Calculated properties

half-Heusler MgCuBi (No. 216) by PBE => shear modulus μ 28 GPa, Young's modulus E 72 GPa
EuRhPd (No. 74) by r2SCAN => shear modulus μ 46 GPa, Young's modulus E 123 GPa
rhombohedral ZnIn2S4 (No. 160) by r2SCAN+rVV10 => shear modulus μ 21 GPa, Young's modulus E 55 GPa
YbLuGa4 (No. 44) by r2SCAN => shear modulus μ 42 GPa, Young's modulus E 106 GPa
ε-FeSi, non-spin-polarized by r2SCAN => shear modulus μ 168 GPa, Young's modulus E 410 GPa [measured: FeSi (P213): shear modulus = 116.5 GPa (ultrasonic interferometry with synchrotron X-rays), Young's modulus = 310 GPa]
Cr5Si3B (No. 193), non-spin-polarized by PBE => shear modulus μ 132 GPa, Young's modulus E 333 GPa
K2PtTe2 (No. 71) by r2SCAN+rVV10 => shear modulus μ 13 GPa, Young's modulus E 34 GPa
NiRuGa2 (No. 225) by r2SCAN => shear modulus μ 65 GPa, Young's modulus E 177 GPa
MnAlO(PO4) (No. 12) by r2SCAN => shear modulus μ 50 GPa, Young's modulus E 126 GPa
pyrite-type PtSb2 (Pa-3) by r2SCAN+rVV10 => shear modulus μ 73 GPa, Young's modulus E 182 GPa
Zr2SnGeTe2 (No. 129) by r2SCAN => shear modulus μ 61 GPa, Young's modulus E 149 GPa
UNi2Si2 (I4/mmm) by r2SCAN => shear modulus μ 76 GPa, Young's modulus E 194 GPa
ReNiOs (P21/m) by r2SCAN => shear modulus μ 160 GPa, Young's modulus E 418 GPa
Cu2ZnSiTe4 (No. 82) by r2SCAN+rVV10 => shear modulus μ 28 GPa, Young's modulus E 73 GPa
Sr2As2O7 (No. 12) by r2SCAN+rVV10 => shear modulus μ 25 GPa, Young's modulus E 67 GPa
CsAg3O4 (No. 123), non-spin-polarized by r2SCAN => shear modulus μ 17 GPa, Young's modulus E 44 GPa
LiPt2Al (I4/mmm) by r2SCAN => shear modulus μ 82 GPa, Young's modulus E 212 GPa
C15 ZrZn2 (Fd-3m) by PBE => shear modulus μ 61.5 GPa, Young's modulus E 154 GPa
Sc6Tl2B (No. 164) by r2SCAN => shear modulus μ 43 GPa, Young's modulus E 106 GPa
Li2EuGeS4 (I-42m) by r2SCAN => shear modulus μ 27 GPa, Young's modulus E 67 GPa
O3-LiCoO2 by r2SCAN+U => shear modulus μ 105 GPa, Young's modulus E 260 GPa [measured: shear modulus = 80 GPa (pulse-echo ultrasound), Young's modulus = 191 GPa (nanoindentation)]
NbCo2Zn (No. 225) by r2SCAN => shear modulus μ 99 GPa, Young's modulus E 250 GPa
CrV4N5 (No. 187) by PBE => shear modulus μ 262.1 GPa, Young's modulus E 625 GPa
Li5Mo3O8 (R3m) by r2SCAN => shear modulus μ 92 GPa, Young's modulus E 227 GPa
Ag2ZnSe2 (No. 4) by r2SCAN+rVV10 => shear modulus μ 14 GPa, Young's modulus E 39 GPa
LaOsPtP2 (No. 129) by r2SCAN => shear modulus μ 78 GPa, Young's modulus E 202 GPa
Ca3Ir2Zn2Si4 (No. 71) by r2SCAN => shear modulus μ 67 GPa, Young's modulus E 165 GPa
LuCo2P2 (No. 139) by r2SCAN => shear modulus μ 111.2 GPa, Young's modulus E 274 GPa
RbLiBr2 (Cmcm) by r2SCAN+rVV10 => shear modulus μ 8 GPa, Young's modulus E 21 GPa
Rb2Te2 (No. 189) by r2SCAN+rVV10 => shear modulus μ 7 GPa, Young's modulus E 17 GPa
NiAs2O6 (No. 162) by r2SCAN+U => shear modulus μ 96 GPa, Young's modulus E 244 GPa
Ti3RhC2 (No. 194) by r2SCAN => shear modulus μ 96 GPa, Young's modulus E 251 GPa